Simulation summary

Pb2SiSe4 [P21/c], +2% uniaxial strain along [001] by r²SCAN -> volume 30.0 Å^3/atom; vs experimental value: unstrained Pb2SiSe4 (P21/c): volume = 27.97 Å³/atom (diffraction)
V3WSi2Ge2 [Pm] by r²SCAN -> mass per unit volume 7.933 g/cm3, mean NN distance 2.523 Å, a 4.819 Å, b-axis length 3.058 Å, unit-cell edge length c 7.643 Å, angle β between the conventional lattice vectors a and c 90.20 °